Ti$_2$MoSi in Ama2; DFT-PBEsol; Θ$_D$ (elastic) 477.4 K
ScCl$_2$Br in C2/m; r²SCAN+D3(BJ); ΔE$_f$ -2.4 eV atom⁻¹
MgCaO$_2$ in Pmmn; DFT-PBEsol; lowest zone-centre optic mode frequency (negative when imaginary) 115.0 cm-1
bcc Na, -0.75% biaxial strain in the (111) plane; EAM (force field); cell volume per atom 39 Å3/atom [experiment: unstrained Na (Im-3m): volume = 39.49 Å³/atom (293 K, diffraction)]
YNi4Ge in Cmmm; r²SCAN+rVV10; cell volume per atom 14 Å3/atom
GePb$_3$ in I$\bar{4}$2d; DFT (LDA); elastic constant C$_{33}$ 57.15 GPa; elastic constant C$_{44}$ 23.99 GPa; Poisson's ratio (Hill) 0.300; v$_L$ (polycrystal) 2.736 km s⁻¹; v$_t$ (polycrystal) 1.462 km s⁻¹; Θ$_D$ (elastic) 151.5 K
gamma′-GaSe in R$\bar{3}$m; PET-OMat-S+D3(BJ) (machine-learned potential); cell volume per atom 25 Å3/atom [experiment: GaSe (P63/mmc): volume = 24.13 Å³/atom (diffraction)]
BaAgGe3 in I4mm; hybrid DFT (HSE06); bulk modulus 59 GPa
BaSe$_2$ in I4/mcm; AM05; calculated smallest valence-to-conduction band gap at the same k-point 1.443 eV
NaCdSb in P4/nmm; DFT (r2SCAN); calculated bandgap energy 0.4 eV
Zr$_3$MoIn$_2$C$_2$ in P3m1; DFT (r2SCAN); density of states N(E) averaged over approximately E$_F$ ± 0.2 eV 0.357 states/eV per atom
Mg$_2$La$_2$Ag$_2$SiGe$_3$ in C2; DFT-PBEsol; density of states N(E) averaged over approximately E$_F$ ± 0.4 eV 0.436 states/eV per atom; arithmetic mean of the Voigt and Reuss shear moduli 35.79 GPa; Young's modulus (Voigt–Reuss–Hill average) 93.09 GPa; largest normal-mode wavenumber at the simulation cell's Brillouin-zone center 348.2 cm-1; enthalpy of mixing ΔH$_{mix}$ from the I$\bar{4}$m2 end members MgLaAgSi$_2$ and MgLaAgGe$_2$ 1.175 meV atom⁻¹; Poisson's ratio (Hill) 0.301
VRh$_2$Sn in I4/mmm; optPBE-vdW; magnetic moment 0.3 Bohr magnetons per atom
CaGe$_2$AsP in P2/m; r²SCAN+rVV10; cell volume per atom 21 Å3/atom
Lu$_2$S$_2$BrI in Pmm2; r²SCAN+D3(BJ); calculated smallest valence-to-conduction band gap at the same k-point 2.909 eV
GaB$_3$As$_3$Sb in P3m1; DFT (r2SCAN); lowest zone-centre optic mode frequency (negative when imaginary) 66.22 cm-1